Simulation summary

compound & symmetry & system & functional & remark & result & experiment \\
\hline
NaBiSe$_{2}$ & I4$_{1}$/amd, no. 141 & - & r²SCAN & - & electronic permittivity 19.99 & - \\
Zn2PO4 & P-1 & - & r²SCAN & - & density 3.68 g/cm³; energy above competing phases 55 meV/atom; cohesive energy 4.45 eV/atom & - \\
Ca$_{2}$Hg & Pnma, no. 62 & - & r2SCAN+rVV10 & - & density 5.07 g/cm³; energy above competing phases -15 meV/atom; cohesive energy 2.17 eV/atom; states at Fermi level 0.80 per eV per atom & - \\
LaAgO$_{2}$ & R-3m, no. 166 & - & r²SCAN & - & volume 19 Å³/atom & - \\
CsAcHg$_{4}$ & P6/mmm, no. 191 & - & r²SCAN & - & phonon-limited resistivity at 300 K 51 μΩ cm & - \\
LiSiF$_{5}$ & C2/c, no. 15 & - & r2SCAN+rVV10 & - & lowest optical vibration at Γ 25 cm⁻¹; highest vibration at Γ, with the longitudinal shift 960 cm⁻¹ & - \\
α-zirconium diiodide & - & - & r²SCAN & or more & electron mass in the heaviest direction 50 mₑ & - \\
Cs$_{6}$Te$_{2}$ClF & Fm-3m, no. 225 & - & r2SCAN+rVV10 & - & volume 44 Å³/atom & - \\
MgPt & P4/mmm, no. 123 & - & GGA-PBEsol & - & energy of formation -0.8 eV/atom & MgPt (P213): formation enthalpy = -157 kJ/mol (give or take 0.022, at 298 K, by solution calorimetry) \\
AlSeCl & Pnma, no. 62 & gap: HSE06 & the Bethe-Salpeter equation (on r2SCAN's bands) & - & binding energy of the lowest singlet exciton by the Bethe-Salpeter equation 0.519 eV; height of the first bright exciton above the lowest singlet 248 meV; total oscillator strength of the first bright exciton 0.89 per nm³; best-polarised oscillator strength of the first bright exciton 2.7 per nm³; height of the lowest singlet exciton above the lowest triplet 83.8 meV & - \\
ZnAu$_{2}$O$_{4}$ & C2/c, no. 15 & temperature: 300 & Boltzmann equation in r2SCAN & - & mean lattice thermal conductivity in r2SCAN at 300 K 2.97 W/(m K) & - \\
NaTlB$_{2}$S$_{6}$ & P1, no. 1 & - & HSE & - & band gap by HSE06 2.90 eV & - \\
hafnium oxysulfide & P2$_{1}$3, no. 198 & - & rev-vdW-DF2 & - & net moment 0.0 μB/atom & - \\
PdO2 & P-3m1 & temperature: 300 & Boltzmann equation in r2SCAN+rVV10 & - & mean lattice thermal conductivity at 300 K by the Boltzmann equation in r2SCAN 213.11 W/(m K); lattice thermal conductivity in its worst direction at 300 K by the Boltzmann equation in r2SCAN 6.35 W/(m K); share of the lattice thermal conductivity that is tunnelling between modes at 300 K by the Boltzmann equation in r2SCAN 0.0 % & - \\
YIr$_{3}$GaSi & Imma, no. 74 & - & r²SCAN & - & energy of formation -0.9 eV/atom & - \\
Ti$_{3}$PtN & I4/mcm, no. 140 & - & GGA-PBE & - & lowest plasma frequency of any direction 1.78 eV; highest plasma frequency of any direction 3.29 eV; root-mean-square Fermi velocity 2.41 10⁵ m/s; resistivity times mean free path 23.7 10⁻¹⁶ Ω m²; resistivity times mean free path, along the best axis 15.1 10⁻¹⁶ Ω m²; resistivity times mean free path, along the worst axis 33.1 10⁻¹⁶ Ω m² & - \\
Hg$_{3}$Te$_{2}$I$_{2}$ & I2$_{1}$3, no. 199 & - & r2SCAN+rVV10 & - & net moment 0.0 μB/atom & - \\
Ca$_{2}$MnCdSb$_{2}$F$_{2}$ & P-4m2, no. 115 & - & r²SCAN & - & density 5.23 g/cm³; energy above competing phases 65 meV/atom; cohesive energy 3.83 eV/atom & - \\
B2 YbAg & - & - & GGA-PBE & - & energy of formation -0.3 eV/atom & - \\
L11 PtAg & R-3m, no. 166 & - & r²SCAN & - & energy of formation -0.1 eV/atom & - \\
MgZr$_{2}$Tl & Fm-3m, no. 225 & - & r²SCAN & - & net moment 0.0 μB/atom & - \\
scandium diboride & I4$_{1}$/amd, no. 141 & - & r²SCAN & - & density 3.68 g/cm³; energy above competing phases 121 meV/atom; cohesive energy 6.25 eV/atom; states at Fermi level 0.30 per eV per atom & ScB2 (AlB2 type, P6/mmm): density = 3.642 g/cm³ \\
CrB-type ThPt & - & - & phonons alone in r2SCAN, at 300 K & - & mean free path of electrons at 300 K 9.3 nm & - \\
KVBr$_{6}$ & C2/c, no. 15 & element: K & a learned potential, harmonic, on a structure that the potential relaxed and DFT didn't & - & lowest optical phonon at Γ (negative if imaginary) by a learned potential -71 cm⁻¹; highest phonon at Γ without the LO shift by a learned potential 267 cm⁻¹; lowest phonon among the waves that double the cell (negative if imaginary) by a learned potential -61 cm⁻¹; most imaginary phonon (negative, or 0 if there is none) by a learned potential -71 cm⁻¹; top of the phonon spectrum by a learned potential 272 cm⁻¹ & - \\